As measured, unstrained Fe3Se4 (C2/m) has a saturation moment per atom of 0.1286 μB (powder, experimental value quoted from Lambert-Andron 1969). With DFT-PBEsol, we obtain for Fe$_{3}$Se$_{4}$ (triiron tetraselenide) in C2/m, #12 (-2% uniaxial strain along [100]) a magnetization M of 0.29 Bohr magnetons per atom.

Calculations on γ′-AlCo$_{3}$ (-1.5% biaxial strain in the (001) plane) with DFT-PBEsol yield a magnetization M of 0.94 Bohr magnetons per atom.

With PBEsol+U, we obtain for YCuF$_{6}$ in R$\bar{3}$, #148 a magnetization M of 0.25 Bohr magnetons per atom.

With rSCAN, we obtain for Fe$_{2}$Co$_{2}$Al$_{7}$ in C2/m, #12 a magnetization M of 0.45 Bohr magnetons per atom.

With DFT-PBEsol, we obtain for Cr$_{2}$OTeCl$_{2}$ in Pmmn, #59 (at 1 GPa) a magnetization M of 1.07 Bohr magnetons per atom.

Calculations on Mn4WIn3 in P4/mmm with DFT-PBEsol yield a magnetization M of 0.88 Bohr magnetons per atom.

With DFT-PBEsol, we obtain for Cr$_{2}$NiSn$_{3}$ in Cmmm, #65 a magnetization M of 0.83 Bohr magnetons per atom.

With DFT-PBEsol, we obtain for PuNTe in P4/nmm, #129 (+3% biaxial strain in the (001) plane, other dimensions held) a magnetization M of 1.17 Bohr magnetons per atom.

With DFT-PBEsol, we obtain for rutile VO2 in P42/mnm (spins 90° spiral) a magnetization M of 0.00 Bohr magnetons per atom.

Calculations on CrRuP in Pnma, #62 (at 2.5 GPa) with hybrid DFT (HSE06) yield a magnetization M of 0.00 Bohr magnetons per atom.

In the lab, unstrained TaCo2Al (Fm-3m) shows a saturation moment per atom of 0.375 μB. Calculations on TaCo$_{2}$Al in Fm$\bar{3}$m, #225 (+2% biaxial strain in the (110) plane, other dimensions held) with OFR2 yield a magnetization M of 0.50 Bohr magnetons per atom.

With DFT-PBEsol, we obtain for H$_{4}$FeO$_{2}$Br$_{2}$ in C2/m, #12 (spins up-down-up-down) a magnetization M of 0.00 Bohr magnetons per atom.

With DFT-PBEsol, we obtain for MgMnAu4Zn2 in P4/mmm a magnetization M of 0.50 Bohr magnetons per atom.

Calculations on HfFe$_{4}$Zr in F$\bar{4}$3m, #216 (+2% uniaxial strain along [001]) with hybrid DFT (HSE06) yield a magnetization M of 1.31 Bohr magnetons per atom.

Calculations on NbRuCoAl in Pmmm, #47 with BEEF-vdW yield a magnetization M of 0.23 Bohr magnetons per atom.

With DFT (r2SCAN), we obtain for CoIr4Zn in P4/mmm (on the lattice of CoPt4Zn) a magnetization M of 0.34 Bohr magnetons per atom.

Calculations on CeAs5 in P21/m with hybrid DFT (HSE06) yield a magnetization M of 0.17 Bohr magnetons per atom.

With PBEsol+SOC, we obtain for Co3Ni in P-6m2 (+1% biaxial strain in the (0001) plane) a magnetization M of 1.38 Bohr magnetons per atom.

With DFT (r2SCAN), we obtain for Co$_{2}$Pt$_{2}$Ni$_{3}$ in R$\bar{3}$m, #166 (-3.6% uniaxial strain along [1-100]) a magnetization M of 0.96 Bohr magnetons per atom.

With DFT-PBEsol, we obtain for Na2PdNiO4 in P2/m (spins parallel) a magnetization M of 0.23 Bohr magnetons per atom.

Calculations on PtNi$_{4}$ in I4/m, #87 (+2.4% biaxial strain in the (001) plane) with DFT (LDA) yield a magnetization M of 0.56 Bohr magnetons per atom.

With r²SCAN+D3(BJ), we obtain for Nb$_{2}$V$_{2}$S$_{5}$Se$_{3}$ in P3m1, #156 (at 3 GPa) a magnetization M of 0.19 Bohr magnetons per atom.

With rev-vdW-DF2, we obtain for VHfTaSe6 in R3 a magnetization M of 0.19 Bohr magnetons per atom.

With rev-vdW-DF2, we obtain for VPt2Se3Te3 in Cm a magnetization M of 0.17 Bohr magnetons per atom.